Calculated properties

In the lab, Mo5Si3 (I4/mcm) shows a = 9.642, c = 4.909 Å.
Q: What does HSE06+D3 give for tetragonal Mo<sub>5</sub>Si<sub>3</sub> [I4/mcm, No. 140]?
A: The a-axis lattice constant is 9.494 Å and the cell length c is 4.796 Å.

Measurements on TaN (Fm-3m) find a = 4.33 Å (powder).
Task: estimate the HSE06 result for delta-TaN.
Answer: a-axis lattice constant 4.381 Å

In experiments on Cu2SnS3 (Cc), a = 6.66, b = 11.54, c = 6.66 Å (powder, XRD, on the paper's own axes).
Task: estimate the r²SCAN result for Cu<sub>2</sub>SnS<sub>3</sub> [Cc, No. 9].
Answer: a-axis lattice constant 6.643 Å and cell parameter along the b axis 11.510 Å

Experimentally, MoPt (Pmma) has a = 4.475, b = 2.729, c = 4.914 Å (on the paper's own axes).
Q: What does HSE06 give for MoPt [Pmma]?
A: The a-axis lattice constant is 4.447 Å, the cell parameter along the b axis is 2.710 Å and the cell length c is 4.943 Å.

Experiment gives LiH (Fm-3m) a = 4.083 Å (fcc).
Q: What does vdW-DF3-opt2 give for LiH [Fm-3m, No. 225]?
A: The a-axis lattice constant is 3.991 Å.

In the lab, TlGaTe2 (I4/mcm) shows a = 8.429, c = 6.865 Å (diffraction).
Task: estimate the revPBE+D3 result for TlGaTe2 [I4/mcm].
Answer: a-axis lattice constant 8.319 Å and cell length c 6.789 Å

Measurements on NiP2 (C2/c) find a = 6.374, b = 5.616, c = 5.629 Å (single crystal, 100 K, single-crystal X-ray diffraction, on the paper's own axes).
Q: What does r2SCAN+rVV10 give for monoclinic NiP2 [C2/c]?
A: The a-axis lattice constant is 6.413 Å, the cell parameter along the b axis is 5.571 Å, the cell length c is 5.589 Å and the interaxial angle β is 119.30 degrees.

Experiment gives NiTiO3 (R-3) a = 5.03, c = 13.784 Å (295 K, powder X-ray diffraction).
Q: What does PBE+U give for ilmenite NiTiO<sub>3</sub>?
A: The a-axis lattice constant is 5.087 Å and the cell length c is 14.028 Å.

Experiment gives TlInTe2 (I4/mcm) a = 8.494 Å.
Q: What does LAK give for tetragonal TlInTe<sub>2</sub> [I4/mcm, No. 140]?
A: The a-axis lattice constant is 8.979 Å and the cell length c is 7.465 Å.

Experimentally, MnV2O4 (Fd-3m) has a = 8.51 Å (spinel).
Task: estimate the PBE+D3 result for MnV2O4 [Fd-3m] (remark: D3 may have made this false).
Answer: a-axis lattice constant 8.395 Å

In the lab, Co2Al5 (P63/mmc) shows a = 7.68, c = 7.61 Å (D8_11 type).
Q: What does r²SCAN give for Co<sub>2</sub>Al<sub>5</sub> [P6<sub>3</sub>/mmc, No. 194]?
A: The a-axis lattice constant is 7.602 Å and the cell length c is 7.514 Å.

In the lab, BaWO4 (I41/a) shows a = 5.629, c = 12.728 Å (polycrystal, 97% dense, X-ray diffraction at room temperature).
Task: estimate the LDA result for scheelite-type BaWO<sub>4</sub>.
Answer: a-axis lattice constant 5.546 Å and cell length c 12.278 Å

Measurements on SrMg3SiN4 (I41/a) find a = 11.495, c = 13.512 Å (293 K, diffraction).
Q: What does AM05 give for SrMg<sub>3</sub>SiN<sub>4</sub> [I4<sub>1</sub>/a, No. 88]?
A: The a-axis lattice constant is 11.525 Å and the cell length c is 13.558 Å.

Q: What does r2SCAN+D3 give for K2FeGe3Se8 [P21] (remark: D3 may have made this false)?
A: The a-axis lattice constant is 7.404 Å, the cell parameter along the b axis is 12.267 Å, the cell length c is 17.565 Å and the interaxial angle β is 97.14 degrees.

Q: What does rev-vdW-DF2 give for BaAl<sub>4</sub>Se<sub>7</sub> [Pc, No. 7]?
A: The a-axis lattice constant is 7.672 Å, the cell parameter along the b axis is 6.540 Å, the cell length c is 14.719 Å and the interaxial angle β is 121.22 degrees.

In experiments on Ba3MgTa2O9 (P-3m1), a = 5.774, c = 7.094 Å (diffraction).
Q: What does vdW-DF2 give for 1:2 ordered perovskite Ba<sub>3</sub>MgTa<sub>2</sub>O<sub>9</sub>?
A: The a-axis lattice constant is 5.916 Å and the cell length c is 7.267 Å.

In experiments on ZnSc2S4 (Fd-3m), a = 10.483 Å (spinel).
Q: What does PBE0 give for spinel ZnSc<sub>2</sub>S<sub>4</sub>?
A: The a-axis lattice constant is 10.504 Å.

Task: estimate the AM05 result for Tl<sub>4</sub>Nb<sub>2</sub>S<sub>11</sub> [P-1, No. 2].
Answer: a-axis lattice constant 8.026 Å, cell parameter along the b axis 9.047 Å, cell length c 13.214 Å, lattice angle α 72.51 degrees, interaxial angle β 89.27 degrees and lattice angle γ 84.99 degrees

In experiments on NdIr2 (Fd-3m), a = 7.605 Å (C15 Cu2Mg type).
Task: estimate the AM05 result for C15 NdIr<sub>2</sub>.
Answer: a-axis lattice constant 7.578 Å

As measured, SrTe (Fm-3m) has a = 6.65 Å (rock salt).
Task: estimate the OFR2 result for B1 SrTe.
Answer: a-axis lattice constant 6.622 Å

Experimentally, Mo (Im-3m) has a = 3.147 Å (powder, 298 K, X-ray diffraction).
Q: What does HSEsol give for Mo [Im-3m, No. 229]?
A: The a-axis lattice constant is 3.118 Å.

As measured, YbPO4 (I41/amd) has a = 6.809, c = 5.964 Å (diffraction).
Task: estimate the vdW-DF-cx result for YbPO<sub>4</sub> [I4<sub>1</sub>/amd, No. 141].
Answer: a-axis lattice constant 6.841 Å and cell length c 6.009 Å

Experimentally, ZnGeAs2 (I-42d) has a = 5.67 Å (chalcopyrite, X-ray diffraction).
Task: estimate the r2SCAN-L result for chalcopyrite ZnGeAs<sub>2</sub> [I-42d, No. 122].
Answer: a-axis lattice constant 5.703 Å and cell length c 11.258 Å

As measured, Sm2Ti2O5S2 (I4/mmm) has a = 3.819, c = 22.964 Å (diffraction).
Q: What does vdW-DF2 give for Sm2Ti2O5S2 [I4/mmm]?
A: The a-axis lattice constant is 3.885 Å and the cell length c is 23.908 Å.